DFT results

PBE predicts that MoRuN2 (space group Pnnm) has a theoretical Eg of 0.0 eV.

PBE predicts that indium monophosphide has a theoretical Eg of 0.4 eV. In the lab, it shows a band gap of 1.35 eV (300 K).

LAK gives the (110) facet of gallium monophosphide (9.6 Å thin film) a theoretical Eg of 1.6 eV. In experiments on GaP (F-43m), the band gap is 2.24 eV (p-type).

LDA predicts that PdPtSe2S2 (space group P-1) (remark: doubtful: it relaxed to a cell whose proportions differ from the given one's by over 8%) has a theoretical Eg of 0.0 eV.

GLLB-SC gives carbon (space group #227) a theoretical Eg of 5.3 eV. Experimentally, it has a band gap of 5.5 eV (diamond, 298 K).

PBE gives the (0001) surface of MoSn2 (space group P6222) (12.3 Å film) a theoretical Eg of 0.0 eV.

HSE06@PBE predicts that the (11-20) facet of 2H-gallium monoarsenide (8.1 Å thin film) has a theoretical Eg of 2.0 eV. As measured, bulk GaAs (zincblende, F-43m) has a band gap of 1.41 eV (300 K, variable-angle spectroscopic ellipsometry).

HSEsol gives alarsite (aluminum orthoarsenate) a theoretical Eg of 5.8 eV.

r²SCAN+D3(BJ) gives Hf3SSe5 (space group #8) a theoretical Eg of 0.9 eV.

r2SCAN predicts that ordered Al0.5Ga0.5Sb (space group #115) has a theoretical Eg of 0.7 eV.

LDA (VWN) gives ordered PbS0.75Se0.25 (space group #47) a theoretical Eg of 0.2 eV.

HSE06 predicts that a sheet of MgAl2H8 (space group P-3m1) (3 layers) has a theoretical Eg of 5.8 eV.

WC predicts that AlN6Sc4Y (space group #8) has a theoretical Eg of 0.2 eV.

HSE06+D3(BJ) predicts that the (11-20) facet of wurtzite magnesium monoxide (8.3 Å thin film) has a theoretical Eg of 4.6 eV. In experiments on bulk MgO (rock-salt, Fm-3m), the band gap is 7.8 eV (approximate).

RPBE+D3 predicts that a sheet of Bi2InSbTe6 (space group Pm) (1 layer) has a theoretical Eg of 0.6 eV.

HSE06@PBE predicts that the (001) facet of cristobalite-type germanium(IV) oxide (space group #92) (10.8 Å thin film) has a theoretical Eg of 4.1 eV. Experiment gives bulk GeO2 (rutile, P42/mnm) a band gap of 4.68 eV.